Calculated properties

compound, symmetry, method, cell volume per atom [Å3/atom], experimental value
La2AsTe, R-3m, SG4, 30.3, -
Rb2MnCl4, I4/mmm, HISS, 29.7, volume = 29.40 Å³/atom (diffraction)
VMoN, P4/nmm, PET-MAD-S 1.6 (machine-learned potential), 11.1, -
Nb4CuGa, I422, r2SCAN-L, 16.6, -